First-principles data

crystal & space group & case & experiment & method & remark & result \\
\hline
Sn$_3$VS$_8$ & P-3m1 & sheet, 1 monolayer & - & PBE+D3(BJ) & doubtful: the cell's symmetry or starting geometry may have kept it from a lower structure & cleaving energy 0.4 J/m2 \\
L10 NiFe & P4/mmm & - & NiFe (alloy, Fm-3m): saturation moment per atom = 1.64 μB (magnetic induction) & PBEsol & - & net magnetic moment μ 1.6 μB/atom \\
AlTaHfC & P-3m1 & N$_\text{C}$ defect (next to 6 Ta), 1 in every 8 substituted & - & r²SCAN & - & mean density of states in a window of roughly ±0.4 eV centred on E$_F$ 0.305 states/eV per atom \\
Os$_4$GeSn$_3$ & R3 & - & - & AM05 & - & atomic volume 16 Å^3/atom \\
AgCu$_3$O$_2$ & R-3m & - & - & MACE-MPA-0 (machine-learned potential) & - & G$_H$ 5.11 GPa; E$_{Hill}$ 14.98 GPa; highest Gamma-point phonon wavenumber of the calculated cell 587.0 cm⁻¹; polycrystalline Poisson's ratio ν (Hill average) 0.465; aggregate compressional wave velocity V$_P$ 3.534 km/s; shear sound speed (polycrystalline) 0.901 km/s \\
B27 TiSi & - & (100) surface plane, 16.1 Å thin film & - & PBEsol & - & work function Φ 3.0 eV \\
V2O5 & - & (010) film, about 12 Å thick, with Se for the outermost O & - & r2SCAN+rVV10 & - & VBM depth below vacuum 6.4 eV \\
Al$_5$Ni$_4$Pt & P4/mmm & - & - & PBEsol & - & bulk modulus K 179 GPa \\
Zn$_2$CdMg$_3$O$_6$ & P3m1 & neutral V$_\text{Mg}$ defect (site 1 of 3), pure-element reservoirs, 36-atom supercell & - & PET-OMat-S+D3(BJ) (machine-learned potential) & - & energy of formation 8.7 eV \\
wurtzite HgTe & - & (10-10) surface plane, 8.0 Å thin film & - & PBEsol & - & mean distance to the closest neighbouring atom 2.752 Å; vertical distance between the film's topmost and bottommost nuclei 5.776 Å; shortest nearest-neighbor distance 2.712 Å \\
AlB2P2As & P3m1 & - & - & PBE & - & lattice constant a 3.487 Å; c-axis lattice parameter 8.769 Å; density ρ 3.336 g/cm^3; mean distance to the closest neighbouring atom 2.082 Å; shortest nearest-neighbor distance 1.969 Å \\
ZrHf$_3$O$_8$ & P1 & - & - & MACE-MPA-0+D3(BJ) (machine-learned potential) & - & shear sound speed (polycrystalline) 3.377 km/s; θ$_D$ from elastic constants 501.1 K \\
GaAlSe3 & Cc & (010) surface, 13.7 Å film & - & PBEsol & - & VBM depth below vacuum 6.0 eV \\
Sn$_2$AgLi$_2$ & - & (001) film, about 10 Å thick, orientation given in the ordered crystal's axes, with cadmium in place of the outermost lithium & - & r²SCAN & - & work function Φ 4.4 eV \\
Zn$_3$GaAl$_2$In$_3$O$_{12}$ & Cm & - & - & SevenNet-l3i5 (machine-learned potential) & - & atomic volume 12 Å^3/atom \\
AgTaS3 & Cmcm & Nb substituting for Ta, 1 in 6 & - & PBEsol & - & mean density of states in a window of roughly ±0.4 eV centred on E$_F$ 0.081 states/eV per atom \\